Crystal; Space group; Theory; Remark; Result; measured
monoclinic AgAuTe₄; P2/c; GGA-PBE; -; formation energy -0.07 eV/atom; -
1T-platinum(IV) sulfide; -; optB86b-vdW; -; "length of lattice vector a 3.584 Å; lattice parameter c 4.929 Å"; a = 3.55 Å (CdI2 type)
tetragonal uranium tetraboride (UB₄); P4/mbm; vdW-DF3-opt2; -; net spin moment 0.00 μB per atom; -
CsCl-type HfRh; -; rVV10; -; "longitudinal velocity of sound 4.01 km s⁻¹; S-wave velocity V_S 1.39 km s⁻¹; Debye temperature 171 K"; HfRh (phase not stated): Debye temperature 270 K (calorimetric, annealed 3 h at 1600 °C, low-temperature specific heat)
δ′-LiAl3; Pm-3m; GGA-PBEsol; -; "aggregate shear modulus 45.5 GPa; isotropic Young's modulus 111 GPa; isotropic transverse contraction ratio 0.224; C11 136 GPa; C12 32.9 GPa; C13 32.9 GPa"; -
higher manganese silicide Mn₁₅Si₂₆; -; LDA; -; "length of lattice vector a 5.399 Å; lattice parameter c 64.007 Å"; a = 5.525 Å (298 K)
orthorhombic CePt; Cmcm; RPBE; -; "length of lattice vector a 3.899 Å; cell parameter along the b axis 11.258 Å; lattice parameter c 4.441 Å"; a = 3.884, b = 10.845, c = 4.516 Å (diffraction, on the paper's own axes)
tetragonal silver aluminium telluride (AgAlTe₂); I4̄2d; PBE0; -; formation energy -0.52 eV/atom; -
orthorhombic diantimony tetroxide (SbO₂); Pna2₁; BEEF-vdW; -; "length of lattice vector a 5.582 Å; cell parameter along the b axis 4.928 Å; lattice parameter c 12.019 Å"; a = 5.444, b = 4.809, c = 11.769 Å (cervantite (orthorhombic), 300 K, powder XRD full-profile refinement, on the paper's own axes)
geikielite (MgTiO3); R-3; PET-OMat (a learned potential that was trained on PBE), at its own relaxed structure and not DFT's; -; formation energy -2.95 eV/atom; formation enthalpy -1573 kJ/mol (geikielite, rhombohedral, 298 K)
jadarite NaLiHSiB₃O₈; -; r2SCAN0; -; formation energy -2.57 eV/atom; -
SrGe2; P-3m1; RPBE; -; average volume per atom 27.0 Å³/atom; volume 25.11 Å³/atom (diffraction)
orthorhombic chromium arsenide (CrAs); Pnma; optB86b-vdW; -; formation energy -0.20 eV/atom; -
tetragonal CZTSe (Cu₂ZnSnSe₄); I4̄2m; r2SCANh; -; "length of lattice vector a 5.678 Å; lattice parameter c 11.429 Å"; a = 5.692 Å (polycrystal, powder X-ray diffraction)
D023 hafnium trialuminide; -; LAK; -; average volume per atom 17.1 Å³/atom; -
tetragonal thorium oxysulfide (ThOS); P4/nmm; SCAN; -; average volume per atom 17.8 Å³/atom; volume 17.62 Å³/atom (100 K, diffraction)
hexagonal LuCo₃B₂; P6/mmm; LAK; in its own antiferromagnetic order; net spin moment 0.00 μB per atom; -
tetragonal LTB (Li₂B₄O₇); I4₁cd; MS2; -; bulk modulus 42 GPa; -
C15 MgCu₂; -; rev-vdW-DF2; -; average volume per atom 14.4 Å³/atom; volume 14.42 Å³/atom (diffraction)
chalcopyrite copper indium sulfide; I4̄2d; optB88-vdW; without LO-TO splitting; highest phonon wavenumber at q = 0 (without LO–TO splitting) 304 1/cm; highest zone-centre phonon 328 cm⁻¹ (infrared spectroscopy)
orthorhombic yttrium orthoaluminate; -; r2SCAN+D4; -; "aggregate shear modulus 128 GPa; isotropic Young's modulus 319 GPa; isotropic transverse contraction ratio 0.250; C11 322 GPa; C12 139 GPa; C13 134 GPa"; -
manganese(II) titanate-I; -; r2SCAN0; -; calculated smallest direct gap 4.92 eV; -
wurtzite cadmium selenide; P6₃mc; r²SCAN; -; calculated E_gap 1.10 eV; band gap 1.74 eV (α, 298 K)
tetragonal ScAu₂; I4/mmm; RPBE; -; average volume per atom 19.3 Å³/atom; -
GdNi; Cmcm; vdW-DF-cx; in its own antiferromagnetic order; net spin moment 0.00 μB per atom; saturation moment per atom 3.7 μB (bulk magnetization)
scheelite LLF; -; HSEsol; -; average volume per atom 11.3 Å³/atom; -
face-centered cubic metallic lead; -; vdW-DF2; -; "C33 37.9 GPa; C44 12.2 GPa; C66 12.2 GPa"; C44 14 GPa (fcc, single crystal)
rhombohedral Sc₃CrO₆; R3̄; revPBE+D3; in its own antiferromagnetic order; net spin moment 0.00 μB per atom; -
rock salt yttrium mononitride; -; vdW-DF-cx; -; formation energy -1.93 eV/atom; formation enthalpy -71.5 kcal/mol, or -1.55 eV/atom (fcc, 298 K)
Ag2VI3O11; Pbca; r2SCAN0; -; calculated smallest direct gap 3.53 eV; -
CaF2-type cobalt disilicide; -; revPBE+D3; -; formation energy -0.63 eV/atom; formation enthalpy -0.341 eV/atom (powder, 298 K, Knudsen effusion mass spectrometry)
cubic Ba₂CoWO₆; Fm3̄m; HSEsol; -; static ε_r 21.6; Ba(Co0.5W0.5)O3 (alloy, Fm-3m): static permittivity 19 (ceramic, microwave frequency)